crystal & space group & case & experiment & functional & calculated electronic band gap [eV] \\
\hline
RhAs & P213 & - & RhAs (B31, Pnma): band gap = 0 eV (a metal, no gap) & GGA-PBE & 0.00 \\
CaMgCu$_2$As$_2$ & P$\bar{3}$m1 & - & - & r²SCAN & 0.00 \\
LiBaPb$_2$MgF$_9$ & Cm & - & - & HSE & 5.98 \\
Cs$_2$GeBr$_4$ & I4/mmm & - & - & r²SCAN & 1.41 \\
kesterite Cu$_2$CdGeS$_4$ & - & - & Cu2CdGeS4 (orthorhombic wurtzite-like, Pmn21): band gap = 2.05 eV (quoted from earlier experiment) & HSE & 1.64 \\
Mn$_5$Se$_2$S$_3$ & R3m & - & - & HSE & 3.03 \\
La2AlO3N & P4/nmm & - & - & HSE & 2.55 \\
B9O & C2/m & - & - & HSE & 2.69 \\
MnO & R$\bar{3}$m & - & MnO (manganosite, Fm-3m): band gap = 3.6 eV & GGA-PBE & 0.85 \\
As$_2$O$_3$ & Cc & - & As2O3 (phase not stated): band gap = 4.0 eV & r²SCAN+rVV10 & 4.23 \\
LaInS$_2$ & R$\bar{3}$m & - & - & DD-r²SCANH with spin-orbit coupling & 2.28 \\
KLiGeF$_6$ & P312 & - & - & HSEsol & 8.98 \\
K$_3$Ag$_3$Bi$_2$ & R$\bar{3}$m & - & - & HSE & 1.48 \\
BaHf(BO$_3$)$_2$ & R$\bar{3}$c & start: r²SCAN & - & GW (G0W0 from r²SCAN) & 7.64 \\
CsAgHgSe$_2$ & Cmme & - & - & DD-r²SCANH with spin-orbit coupling & 1.61 \\
LiOCN & R3m & - & - & HSE & 6.33 \\
Li2Si2O5 & Aem2 & - & - & r²SCAN & 5.99 \\
SiH$_3$Br & Cmc2$_1$ & - & - & rev-vdW-DF2 & 4.50 \\
Ra$_2$AcBiO$_6$ & R$\bar{3}$ & - & - & r²SCANh & 3.45 \\
Rb$_3$Mg$_2$PbBi$_3$ & Pmmn & - & - & HSE & 0.51 \\
ZnMoTeO$_6$ & P2$_1$2$_1$2 & - & - & HSE & 4.20 \\
Li$_2$CaPb & Fm$\bar{3}$m & - & - & GGA-PBE & 0.00 \\
Li$_5$Ga$_2$Al$_3$O$_{10}$ & C2/m & - & - & evGW0 & 8.38 \\
CaPdF6 & R-3 & - & - & r²SCAN+rVV10 & 2.68 \\